Compound	Symmetry	System	Method	Remark	Result	measured
RuBaP(100) surface	P4/nmm, no. 129	6.0 Å film	DFT (PBEsol)	-	work function Φ 2.81 eV	-
Al₆CuNi₃	P3m1, no. 156	-	rev-vdW-DF2	-	DOS near EF (about ±0.4 eV) 0.230 states/eV per atom	-
chalcopyrite CuBSe₂	-	-	MACE-MPA-0 (machine-learned potential)	-	c44 44.82 GPa; Poisson's ratio from the Hill-averaged bulk and shear moduli 0.320; longitudinal sound speed in the polycrystalline material 5.010 km s⁻¹; transverse sound velocity vt of the polycrystalline aggregate 2.578 km s⁻¹; θD from elastic constants 330.3 K	-
Al₆Ag₆La	C2/m, no. 12	-	r2SCAN+D4	-	DOS near EF (about ±0.4 eV) 0.294 states/eV per atom	-
fluorite-type cobalt disilicide	Fm-3m, no. 225	point defect Nb_Si, 1 in 16	MACE-MPA-0 (machine-learned potential)	-	energy of substitution 1.32 eV	-
Zn₂Cd₂La₄SbP₃O₄	Fmm2, no. 42	-	r2SCAN meta-GGA	doubtful: it includes the strain energy of another functional's geometry	E_form -2.00 eV atom⁻¹	-
ordered Mg₀.₅Zn₀.₅TiPd₂	R-3m, no. 166	point defect Vac_Mg (q = 0), 32-atom cell	r2SCAN meta-GGA	-	DOS near EF (about ±0.4 eV) 0.804 states/eV per atom	-
Sr2CaBN3	P4/mmm	(110) surface, 7.8 Å film	r2SCAN+SOC	-	electron affinity 1.44 eV	-
Sc3SbSe2	C2/c	-	MACE-MPA-0 (machine-learned potential)	-	bulk modulus B0 67 GPa	-
BiPd₂(10-10) surface	P-62m, no. 189	6.7 Å film	HSE06 hybrid DFT	doubtful: it includes the strain energy of another functional's geometry	specific surface energy 0.86 J m-2	-
InNaCs₂Br₆	Fm-3m, no. 225	point defect Oᵢ (q = 0), 30-atom cell, from the pure elements	MACE-MPA-0+D3(BJ) (machine-learned potential)	-	formation energy 0.21 eV	-
PdTe2	P-3m1	B substituting for Te, 1 in 18	r2SCAN+D3(BJ)	-	energy of substitution 3.03 eV	-
ordered GaP₀.₇₅Sb₀.₂₅	I-42m, no. 121	point defect N_P (site 2 of 2), 1 in 12	HSE06 hybrid DFT	-	calculated largest energy gap near the Fermi level 1.413 eV; calculated electronic gap between occupied and empty levels 1.413 eV	-
NiMoO₄ (nickel molybdate)	Cmcm, no. 63	-	optB88-vdW	-	highest spin moment of any atom 1.550 μB	NiMoO4 (C2/m): ordered moment 1.45 μB (for Ni, 1.5 K, neutron powder diffraction)
CuBa₂P₂O₈	-	(001)-oriented slab, about 13 Å thick, with S for the outermost O	EV93	-	highest spin moment of any atom 0.574 μB	-
AlHf₄P	P4/mcc, no. 124	point defect Ti_Hf, 1 in 16	DFT (PBEsol)	-	DOS near EF (about ±0.4 eV) 0.638 states/eV per atom	-
Hf₂BaO₅	C2/m, no. 12	point defect Pb_Ba (12-fold site), 1 in 6	MS1	doubtful: it includes the strain energy of another functional's geometry	energy of substitution 4.66 eV	-
GaZn₂PN₄(100) surface	I-4, no. 82	4.5 Å film	r2SCAN meta-GGA	-	electron affinity 4.66 eV	-
In₆AgAuNi₄	P2/m, no. 10	point defect Ag_Ni (q = 0) (site 3 of 4), 36-atom cell	r2SCAN meta-GGA	-	average outward displacement of the defect's nearest neighbors 0.079 Å; largest displacement of a host atom 0.124 Å	-
Mg4AgIn5	P4/mmm	(110) surface, 9.1 Å film	HSE03	-	work function Φ 4.03 eV	-
Ir₁₃Ag₂Ta₁₂	Cm, no. 8	close pair	DFT (PBEsol)	-	DOS near EF (about ±0.4 eV) 0.704 states/eV per atom	-
V₅Ba₅O₁₄	P-3m1, no. 164	point defect Bi_V (site 2 of 3), 1 in 5	r2SCAN meta-GGA	doubtful	energy of substitution 4.89 eV	-
Al₂Sc₆CN	Fm-3m, no. 225	point defect Sc_Al (q = 0), 40-atom cell	r2SCAN meta-GGA	-	average outward displacement of the defect's nearest neighbors 0.046 Å; largest displacement of a host atom 0.049 Å	-
HoH₂O₂Cl(010) surface	P2₁/m, no. 11	3.6 Å film	DFT (PBEsol)	-	VBM depth below vacuum 5.69 eV	-